Q: What does r2SCAN give for Al4Ga2Mg3 in P-62m, no. 189?
A: The heat of formation is -0.07 eV/atom.

Q: What does r2SCAN give for Ag2Ca in I4/mmm, no. 139?
A: The density ρ is 6.44 g/cm^3, the decomposition energy ΔEd (compound minus competing phases) is 65 meV/atom, the cohesive energy is 2.82 eV/atom and the density of states at the Fermi level is 0.44 per eV per atom.

Q: What does DD-r2SCANH with spin-orbit coupling give for TiGa2ZnN4 in Pmn2_1, no. 31?
A: The theoretical energy band gap is 4.33 eV.

Task: estimate the r2SCAN+D4 result for LiSiON in Pca21.
Answer: heat of formation -2.08 eV/atom

Task: estimate the PBEsol result for Sr3ReN4 in Fmm2.
Answer: clean-limit coherence length 73 nm, λ × mean-squared phonon energy 560 meV², superconducting gap anisotropy on the Fermi surface 84 %, defect-free London length λL 97 nm and Allen–Dynes logarithmic average frequency 14.8 meV

Q: What does r2SCAN give for AlIrScLi in F-43m, no. 216?
A: The heat of formation is -0.77 eV/atom.

Task: estimate the r2SCAN+rVV10 result for PtHgS2 in C2/m, no. 12 (remark: without LO-TO splitting).
Answer: top zone-centre optical mode 368 cm⁻¹

Task: estimate the r2SCAN result for AlY2H2 in I4/mmm, no. 139.
Answer: ħω_p (r²SCAN) 3.84 eV, line resistivity at 8 nm linewidth and 300 K (square cross-section, r2SCAN) 34.6 μΩ·cm, electrical resistivity due to phonon scattering at 77 K, calculated with Ziman's formula and the r2SCAN functional 3.01 μΩ·cm, r2SCAN phonon-limited TCR at 300 K 0.386 % per K, Drude transport lifetime τtr at T = 300 K 17.0 fs and ratio of the largest to the smallest principal resistivity calculated with r2SCAN 1.47

Q: What does r2SCAN+D4 with independent particles and HSE06's gap give for Ti4Cd3S8Cl6 in C2/m, no. 12?
A: The polarization anisotropy of the absorption onset is 0.04 eV.

Task: estimate the r2SCAN result for La5ScTl2 in P4/mmm.
Answer: theoretical energy band gap 0.00 eV

Q: What does r2SCAN give for TiPdCa2O6 in P2_1/m, no. 11?
A: The static dielectric constant κ is 155.8.

Task: estimate the r2SCAN result for Ag2S (silver sulfide) in P2_12_12_1, no. 19.
Answer: volume per atom 18.3 A^3/atom
As measured, Ag2S (P21/c) has a volume of 18.93 Å³/atom (diffraction).